Benchmark for Fe3S (I-4)

### Mean speed of sound
| source | value | notes |
|---|---|---|
| measured | 2.88 km/s | tetragonal, magnetic, powder, 300 K, NRIXS |
| DFT (r2SCAN) | 2.6 km/s | calculated |

### Longitudinal speed of sound
| source | value | notes |
|---|---|---|
| measured | 5.482 km/s | tetragonal, magnetic, powder, 300 K, NRIXS with equation of state |
| DFT (r2SCAN) | 5.25 km/s | calculated |

### Bulk modulus
| source | value | notes |
|---|---|---|
| measured | 170 GPa | tetragonal, Cr3P type, 300 K, isothermal, fitted with K' = 2.6, X-ray diffraction compression |
| measured | 150 GPa | powder, 295 K, Synchrotron X-ray diffraction in a diamond-anvil cell |
| measured | 156 GPa | Cr3P type, 300 K, isothermal, fitted with K' = 3.8, NaCl B2 pressure scale, x-ray diffraction compression |
| DFT (r2SCAN) | 138 GPa | calculated |

### Transverse speed of sound
| source | value | notes |
|---|---|---|
| measured | 2.558 km/s | tetragonal, magnetic, powder, 300 K, NRIXS with equation of state |
| DFT (r2SCAN) | 2.3 km/s | calculated |

### Lattice constant c
| source | value | notes |
|---|---|---|
| measured | 4.509 Å | powder, Powder X-ray diffraction |
| DFT (PBEsol) | 4.273 Å | calculated |